DFT results

compound	space group	system	functional	result	experiment
trigonal Fe7SnAl4	P-3m1	-	HSE06	near-Fermi-level density of states (DOS, window half-width ≈ 0.4 eV) 0.276 states/eV per atom; spin polarization ratio near the Fermi energy -36.61 %; largest on-site spin moment 3.020 μB	-
InGaAl10N10As2	P1	+3% uniaxial strain along [100], other dimensions held	r2SCAN	near-Fermi-level density of states (DOS, window half-width ≈ 0.4 eV) 0.042 states/eV per atom; strain energy 8.626 meV per atom; axial stress under uniaxial loading (tensile positive) 7.269 GPa	-
rhombohedral CoGeO3	R32	ferromagnetically ordered	PBEsol	near-Fermi-level density of states (DOS, window half-width ≈ 0.4 eV) 0.556 states/eV per atom; spin polarization ratio near the Fermi energy -79.75 %; largest on-site spin moment 2.523 μB	CoGeO3 (C2/c): ordered moment = 4.39 μB (single crystal, for Co, 3 K, single-crystal neutron diffraction)
orthorhombic La4GePTe2	Imma	Imma ordering, 62% unlike pairs	PBEsol	near-Fermi-level density of states (DOS, window half-width ≈ 0.4 eV) 0.398 states/eV per atom; shear modulus (VRH average) 34.54 GPa; Young's modulus (Voigt–Reuss–Hill average) 88.11 GPa; maximum phonon frequency at Γ (simulation cell) 239.0 cm⁻¹; total energy with respect to the P2/m-ordered phase 24.24 meV per atom; Poisson's ratio (Hill) 0.276	-